First-principles data

ordered GeSe0.25S0.75 [P-1, no. 2], gap: HSE06, wavelength: 589, thickness: 500 / an independent-particle absorption spectrum (r2SCAN+rVV10, shifted to HSE06's gap) / calculated energy of the absorption threshold above the fundamental gap: 0.44 eV / n at 589 nm: 3.98 / optical birefringence at 589 nm: 0.159
GeSe2 (germanium diselenide) [P42/nmc, no. 137] / r2SCAN+rVV10 / net magnetization: 0.00 μ_B/atom
FSbSe2Sr [P4/nmm, no. 129] / DFT-HSE06 (remark: without spin-orbit coupling) / calculated bandgap energy: 0.14 eV
Ge2Ir4Sr [P42/mnm, no. 136], element: Ge / PBEsol, harmonic / PBEsol frequency of the lowest zone-center optical mode (imaginary given as negative): 69 cm-1 / highest Γ-point phonon frequency without LO-TO splitting (PBEsol): 245 cm-1 / lowest cell-doubling zone-boundary phonon frequency from PBEsol (imaginary frequencies given as negative): 42 cm-1 / largest imaginary phonon frequency from PBEsol (shown as negative, 0 if none): 0 cm-1 / upper edge of the PBEsol phonon spectrum: 248 cm-1 / PBEsol mean phonon frequency ⟨ω⟩: 154 cm-1
B4TaZr [P6/mmm, no. 191] / DFT-r2SCAN / calculated bandgap energy: 0.00 eV
GeN3Ti4 [P63/mmc, no. 194] / r2SCAN, from the Fermi surface / average plasma frequency ω_p: 4.33 eV
SrHf4S8 [C2/m] / r2SCAN, with independent particles / extinction coefficient k of the film at 248 nm: 0.57 / film refractive index at 248 nm: 2.49
cubic Na3PSe4 [I-43m] / r2SCAN+rVV10 / bulk elastic modulus: 25 GPa
ordered W0.5Mo0.5O2 [P21/c, no. 14] / r2SCAN+U / maximum local moment m_max: 1.66 Bohr magnetons / μ_0M: 0.66 T / magnitude of the spin polarisation of the Fermi-level density of states: 100 % / energy advantage of parallel spin alignment over the best alternative arrangement: 40 meV per magnetic atom
K3O6Te2Tl [P-3, no. 147] / DFT-HSE06 / calculated bandgap energy: 3.78 eV
Sc3SnB [Pm-3m] / the Boltzmann equation for a metal (r2SCAN, scaled by Ziman's formula, with PBEsol's spin-orbit correction) / phonon-limited resistivity at 77 K from the Ziman formula (r2SCAN, including any spin-orbit correction): 6.44 uOhm cm
Hf3SnO8 [P1] / DFT-HSE06 / calculated minimum direct band gap: 5.39 eV
Ag2O3 (silver(III) oxide) [Fdd2, no. 43] / HSE06 with spin-orbit coupling where it matters, averaged at 300 K, over all directions / direction-averaged hole mass from HSE06: 2.04 m₀
AsIn3Se2 [I4/mmm, no. 139], spin-orbit: if heavy / isotropic Eliashberg theory in r2SCAN / r2SCAN superconducting transition temperature from isotropic Eliashberg theory including any spin-orbit correction: 1.8 K
Co5Ru3 [Cmmm, no. 65] / DFT-r2SCAN / ΔE_f: 0.21 eV/atom
Ho2MnSi2 [C2/m, no. 12] / DFT-r2SCAN (remark: 4f levels left out) / calculated bandgap energy: 0.00 eV
olivine-type GeMg2Se4 / AMSET without the carriers' screening of phonons (r2SCAN's bands fitted to HSE06's, with spin-orbit coupling) / Fröhlich scattering fraction for holes in the impurity-free crystal at 300 K: 98 % / best-to-worst-axis S²σ ratio at 300 K from AMSET, at the hole concentration that maximises the best-axis S²σ: 4.0 / p-type PF_max (AMSET, best axis, 300 K): 4.6 μW/(cm K²) / AMSET-predicted p-type electrical conductivity at a carrier density of 10¹⁹ cm⁻³ and T = 300 K: 20 S/cm / μ_h (p = 10¹⁹ cm⁻³, 300 K, AMSET): 12 cm² V⁻¹ s⁻¹
BiSc3Te2 [Immm] / DFT-r2SCAN / atomic volume: 26.0 Å³/atom
TlSc4N3 [P63/mmc] / DFT-r2SCAN / atomic volume: 14.2 Å³/atom
ordered Mg0.5Zn0.5Te0.5S0.5 [P3m1, no. 156] / r2SCAN+rVV10 / r2SCAN Boltzmann-transport lattice thermal conductivity κ_l along the best-conducting direction at 300 K: 17.62 W/mK
Al10O19Si2 [Pm, no. 6] / DFT-HSE06 / calculated minimum direct band gap: 5.81 eV
K2WSe4 (potassium tetraselenotungstate) [Pnma, no. 62] / AMSET without the carriers' screening of phonons (r2SCAN's bands fitted to HSE06's, with spin-orbit coupling) / hole mobility at 600 K (AMSET): 2 cm² V⁻¹ s⁻¹ / AMSET-calculated p-type power factor maximized over carrier concentration at 600 K: 2.2 μW/(cm K²) / AMSET thermopower at 600 K for 10¹⁹ cm⁻³ hole doping: 431 μV K⁻¹ / ZT_max (p-type, T = 600 K, κ_ph assumed): 0.13 / hole mobility μ_h at 600 K along the second-highest-mobility axis (AMSET): 1 cm² V⁻¹ s⁻¹ / Fröhlich scattering rate for holes in the pristine material at 600 K: 532.4 per ps
AsBi3Te6 [R3m, no. 160] / phonons at Γ and the response to a field (r2SCAN+rVV10) / effective polar optical phonon energy ħω_po: 15 meV
RhO2 (rhodium dioxide) [Pa-3, no. 205] / DFT-HSE06 / calculated bandgap energy: 0.00 eV
Mg2ZnO3 [P-3m1], temperature: 300, mass of: Zn, mass: 24.3 / Boltzmann equation in r2SCAN, with Zn's mass set to 24.3 / r2SCAN Boltzmann-transport lattice thermal conductivity κ_lat at 300 K, averaged over x, y and z, with the mass of one element artificially changed: 23.74 W/mK / phonon thermal conductivity κ_ph in the highest-κ direction at 300 K, from the Boltzmann equation with r2SCAN and a modified mass for one element: 25.33 W/mK / lattice thermal conductivity along the least conductive direction at 300 K (BTE, r2SCAN, one element's atomic mass modified): 20.57 W/mK / κ_L,max/κ_L,min at 300 K (r²SCAN, BTE, mass of one element modified): 1.23 / orientationally averaged lattice thermal conductivity κ_l at 300 K with monoisotopic elements and mass substitution on one species (Peierls–Boltzmann equation, r2SCAN): 25.10 W/mK / average phonon linewidth-to-frequency ratio at 300 K from the r2SCAN Boltzmann transport equation with the mass of one element modified: 1.33 %
Ba3O9W2 [R-3c, no. 167] / an independent-particle absorption spectrum (r2SCAN, shifted to HSE06's gap) / calculated energy of the absorption threshold above the fundamental gap: 0.19 eV / optical birefringence at 589 nm: 0.111 / n at 589 nm: 2.06
VS (vanadium monosulfide) [P63/mmc, no. 194] / DFT-r2SCAN / phonon mean free path at which the normalized cumulative κ_L reaches 0.5 (BTE with r2SCAN, T = 300 K): 46.7 nm / relative weight of four-phonon processes in the scattering of heat-conducting phonons at 300 K (r2SCAN Boltzmann transport): 5.5 % / relative increase in r²SCAN κ_lat at T = 300 K on removing phonon-isotope scattering: 0.47 %
GdCo3B2 [P6/mmm], (20-21) surface / DFT-r2SCAN / γ_surf: 2.29 J/m^2
ErHSe [P-6m2] / DFT-HSE06 (remark: 4f levels left out) / calculated minimum direct band gap: 2.73 eV / calculated electronic band gap E_g with SOC included: 2.20 eV
Cs5Te3 [I4/m, no. 87] / DFT-HSE06 / calculated minimum direct band gap: 1.28 eV
GaNaO6Si2 [C2/c, no. 15] / DFT-HSE06 / atomic volume: 10.5 Å³/atom; vs lab value: volume 10.44 Å³/atom (296 K, diffraction)
ordered Hg0.25Cd0.75S [P-43m, no. 215] / r2SCAN+rVV10 / ΔE_f: -0.64 eV/atom